| crystal | symmetry | method | remark | result | experiment |
|---|---|---|---|---|---|
| Ti4VAlTe2 | I4/mcm | r2SCAN meta-GGA | - | largest atomic moment 1.40 μB; magnetisation 0.00 T; size of the spin polarisation at Fermi level 0.0 % | - |
| KTiF4 | P21/m | r²SCAN+U | - | largest atomic moment 0.70 μB; magnetisation 0.00 T; lead of parallel spins over the best other order -9 meV per magnetic atom | - |
| Ni2ScRuO6 | R3 | r²SCAN+U | - | largest atomic moment 1.63 μB; magnetisation 0.33 T | - |
| vanadium(III) oxide | P21/m | r²SCAN+U | - | largest atomic moment 1.50 μB; magnetisation 0.00 T; lead of parallel spins over the best other order -15 meV per magnetic atom | V2O3 (monoclinic, C2/c): ordered moment 1.2 μB (for V, neutron diffraction) |
| LiPr2IrO6 | P21/c | r2SCAN meta-GGA | 4f moments left out; the magnetic order is undecided | largest atomic moment 0.83 μB; magnetisation 0.19 T; lead of parallel spins over the best other order -4 meV per magnetic atom | - |
| NaCrBr3 | Pnma | HSE06+D3 | - | largest atomic moment 3.55 μB; magnetisation 0.38 T; lead of parallel spins over the best other order 5 meV per magnetic atom | - |
| GdYS3 | Cmcm | r²SCAN+rVV10 | - | largest atomic moment 6.97 μB; magnetisation 0.71 T; lead of parallel spins over the best other order 0.0 meV per magnetic atom | - |
| Cs3NiO3 | P21/m | r2SCAN meta-GGA | - | largest atomic moment 1.66 μB; magnetisation 0.00 T; lead of parallel spins over the best other order -2 meV per magnetic atom | - |
| Ti2Fe5 | P6/mmm | DFT (PBE) | - | largest atomic moment 2.25 μB; magnetisation 0.99 T; size of the spin polarisation at Fermi level 19 % | - |
| Ag2RuNbO6 | C2 | HSE06 hybrid DFT | - | largest atomic moment 1.59 μB; magnetisation 0.00 T; lead of parallel spins over the best other order -25 meV per magnetic atom | - |
| Mn2HfSn | Fm-3m | r2SCAN meta-GGA | - | largest atomic moment 3.44 μB; magnetisation 1.00 T; size of the spin polarisation at Fermi level 46 %; lead of parallel spins over the best other order 51 meV per magnetic atom | - |
| ScCo4Pd | P-6m2 | r2SCAN meta-GGA | - | largest atomic moment 1.97 μB; magnetisation 0.93 T; size of the spin polarisation at Fermi level 69 %; lead of parallel spins over the best other order 65 meV per magnetic atom | - |
| LaCoNi4 | Cmmm | r2SCAN meta-GGA | - | largest atomic moment 1.92 μB; magnetisation 0.44 T; size of the spin polarisation at Fermi level 58 %; lead of parallel spins over the best other order 26 meV per magnetic atom | - |
| MgVF6 | P-1 | r²SCAN+U | the magnetic order is undecided | largest atomic moment 0.79 μB; magnetisation 0.12 T; lead of parallel spins over the best other order 0.0 meV per magnetic atom | - |
| Rb3Mn2Br7 | I4/mmm | r²SCAN+U+rVV10 | - | largest atomic moment 4.50 μB; magnetisation 0.00 T; lead of parallel spins over the best other order -31 meV per magnetic atom | - |
| FeO | P42/m | r²SCAN+U | the magnetic order is undecided | largest atomic moment 3.43 μB; magnetisation 0.00 T | FeO (Fm-3m): ordered moment 4.03 μB (for Fe, for the composition Fe₀.₉₉O, at 8 K, by neutron diffraction, on a powder) |
| La2AlMoO6 | P21/c | r2SCAN meta-GGA | - | largest atomic moment 1.54 μB; magnetisation 0.29 T | - |
| NaGd2IrS2 | P-3m1 | r2SCAN meta-GGA | - | largest atomic moment 6.99 μB; magnetisation 0.00 T; lead of parallel spins over the best other order -4 meV per magnetic atom | - |
| NaCuFe2S4 | P21 | r2SCAN meta-GGA | - | largest atomic moment 3.39 μB; magnetisation 0.00 T; lead of parallel spins over the best other order -487 meV per magnetic atom | - |
| Fe2Co4NiCu | I4/mmm | r2SCAN meta-GGA | - | largest atomic moment 3.00 μB; magnetisation 1.80 T; size of the spin polarisation at Fermi level 64 %; lead of parallel spins over the best other order 166.1 meV per magnetic atom | - |
| LiFe6Ge4 | R-3m | DFT (PBE) | - | largest atomic moment 1.98 μB; magnetisation 0.00 T; size of the spin polarisation at Fermi level 0.0 %; lead of parallel spins over the best other order -35 meV per magnetic atom | - |
| MoCrAt6 | R3 | r²SCAN+rVV10 | - | largest atomic moment 3.29 μB; magnetisation 0.23 T; lead of parallel spins over the best other order 8 meV per magnetic atom | - |
| HfMnPt2 | I4/mmm | r2SCAN meta-GGA | - | largest atomic moment 4.08 μB; magnetisation 0.00 T; size of the spin polarisation at Fermi level 0.0 %; lead of parallel spins over the best other order -15 meV per magnetic atom | - |
| Li2FeO3 | C2 | r²SCAN+U | - | largest atomic moment 3.95 μB; magnetisation 0.00 T; lead of parallel spins over the best other order -9 meV per magnetic atom | - |